Computed values

GaAlB2N4 (Amm2), +2% uniaxial strain along [100] | DFT (PBEsol) | ε(0) 11
calcium sulfate (CaSO4) (F-43m, cubic), ε_[001] = +1%, uniaxial | DFT (PBEsol) | theoretical direct band gap 5.176 eV
Sc2AlInN4 (Imma), at 6 GPa | DFT (PBEsol) | longest N–X distance (X = first-shell neighbor) 2.295 Å | volumetric strain -2.632 %
Mg6ZnO7 (C2/m), +0.5% biaxial strain in the (100) plane | rigid-ion Morse (force field) | cell volume per atom 10 Å³ per atom
PZO (PbZrO3) (Amm2, orthorhombic), uniaxial strain ∥ [010]: +1.5%, transverse dimensions constant | DFT (PBE) | theoretical bandgap 2.6 eV
VBiPb2O6 (P4/mmm, tetragonal) | DFT (PBEsol) (remark: not the ground state) | ΔHf -1.4 eV/atom
Co6Mn2As2P (Pmmn, orthorhombic) | DFT (PBE) | largest local magnetic moment (spin contribution) 3.010 μB
Cd3F2Br2Cl2 (Fmmm, orthorhombic), ε_[001] = -1%, uniaxial | DFT (PBE) | cell volume per atom 30 Å³ per atom
silicon carbide (SiC) (C2/m, monoclinic) | PET-OMat-S (machine-learned potential) | incompressibility 185 GPa [experiment: SiC (β (3C), F-43m): bulk modulus 225 GPa (298 K, from elastic constants)]
Ti2ZrPb3O9 (Cmm2, orthorhombic) | DFT (PBEsol) | harmonic mean of the directional hole effective masses 0.539 m_e
β-GaAlO3 (C2/m), +2.4% biaxial strain in the (010) plane | DFT (PBE) | lattice parameter a 12.57 Å | b-axis length 2.989 Å | c-axis lattice parameter 5.899 Å | ρ 4.459 g/cc | mean nearest-neighbour (NN) spacing 1.835 Å | minimum distance from Al to its nearest neighbors 1.780 Å
ilmenite-type NaNbO3 (R-3) | DFT (PBEsol) (remark: doubtful) | average electron effective mass 2.13 m_e
ordered SnS1.5Se0.25Te0.25 (P3m1, trigonal) | PBE+D3(BJ) | ρ 5.247 g/cc | mean nearest-neighbour (NN) spacing 2.685 Å | lattice parameter a 3.613 Å | c-axis lattice parameter 24.46 Å | mean bond length between the Sn site and its 6 nearest neighbours 2.744 Å
GeSiO4 (Fmmm), at 12 GPa | r2SCAN meta-GGA | lattice parameter a 5.351 Å | b-axis length 12.32 Å | c-axis lattice parameter 12.84 Å | ρ 2.586 g/cc | mean nearest-neighbour (NN) spacing 1.603 Å | minimum distance from O to its nearest neighbors 1.571 Å
GeSi2 (Imma, orthorhombic) | Tersoff (force field) (remark: without LO-TO splitting) | maximum zone-center phonon frequency (no LO-TO splitting) 531 1/cm
ordered ScGa0.5Al0.5O3 (R3, rhombohedral), shear strain of +1.5% between the [0001] and [1-100] directions | DFT (PBE) (remark: doubtful) | average electron effective mass 2.33 m_e
TaInAs2Cl2 (Pm, monoclinic), -1.6% (001) biaxial strain | optB88-vdW | elastic strain energy 2.403 meV/atom | ⟨σ∥⟩ (tension positive) -0.923 GPa
half-Heusler CuMgSb (F-43m, cubic) | DFT (PBE) | cell volume per atom 20 Å³ per atom [experiment: volume 19.55 Å³/atom (diffraction)]
CsCl-type CsAu (Pm-3m) | HSE06 hybrid DFT | theoretical direct band gap 1.930 eV
TiGe (F-43m) | DFT (PBE) (remark: without LO-TO splitting) | maximum zone-center phonon frequency (no LO-TO splitting) 243 1/cm
zinc-blende Si0.5Sn0.5 | HSE06@PBE | theoretical bandgap 1.1 eV
demicheleite-(Cl) (bismuth sulfochloride) | r²SCAN+D3(BJ) | lattice parameter a 7.808 Å | b-axis length 3.988 Å | c-axis lattice parameter 9.921 Å | ρ 5.944 g/cc | mean nearest-neighbour (NN) spacing 2.712 Å | minimum distance from Cl to its nearest neighbors 2.908 Å [experiment: a = 7.751, b = 3.995, c = 9.992 Å (diffraction, on the paper's own axes), density 6.04 g/cm³ (298 K, X-ray)]
Ge3C (Cm, monoclinic) | PET-OMAD-S (machine-learned potential) | ΔHf 0.5 eV/atom
vanadium monoxide (VO) (R-3m, rhombohedral), ε_[0001] = +1%, uniaxial | DFT (PBE) | lattice parameter a 3.178 Å | c-axis lattice parameter 6.661 Å | ρ 5.724 g/cc | mean nearest-neighbour (NN) spacing 2.145 Å | minimum distance from O to its nearest neighbors 2.145 Å | longest O–X distance (X = first-shell neighbor) 2.145 Å [experiment: unstrained VO (Fm-3m): density 5.758 g/cm³]
pyrite-type CdS2, ε_[111] = +3%, uniaxial | DFT (PBEsol) | elastic strain energy 3.837 meV/atom | applied uniaxial stress (σ > 0 for tension) 2.119 GPa
Tl2SbBi (P4/mmm), on the lattice of In2SbBi | PBE+D3(BJ) | mean nearest-neighbour (NN) spacing 3.425 Å | mean bond length between the Tl site and its 12 nearest neighbours 3.431 Å
pyrophanite (manganese titanate) | DFT (PBEsol) | cell volume per atom 11 Å³ per atom [experiment: volume 10.89 Å³/atom (diffraction)]
NiPt3Ge2Si2 (Pm, monoclinic), +1.6% (010) biaxial strain | SevenNet-0 (machine-learned potential) | elastic strain energy 1.815 meV/atom | ⟨σ∥⟩ (tension positive) 1.171 GPa
wurtzite SiGe (P63mc), -1.2% biaxial strain in the (11-20) plane | PET-OMAD-S (machine-learned potential) | cell volume per atom 21 Å³ per atom
ordered ZnSi0.25Ge0.75N2 (P1, triclinic), uniaxial strain ∥ [010]: +2.4%, transverse dimensions constant | r2SCAN meta-GGA | harmonic mean of the directional hole effective masses 1.270 m_e | elastic strain energy 5.204 meV/atom | applied uniaxial stress (σ > 0 for tension) 5.902 GPa
HfSnO3 (R-3, rhombohedral), -4.5% (0001) biaxial strain | rev-vdW-DF2 | lattice parameter a 5.169 Å | c-axis lattice parameter 21.42 Å | ρ 6.938 g/cc | mean nearest-neighbour (NN) spacing 2.069 Å | minimum distance from O to its nearest neighbors 2.052 Å | longest O–X distance (X = first-shell neighbor) 2.135 Å
Ru2Ge3 (P-4c2, tetragonal) | MACE-MPA-0 (machine-learned potential) | cell volume per atom 16 Å³ per atom [experiment: volume 14.76 Å³/atom (diffraction)]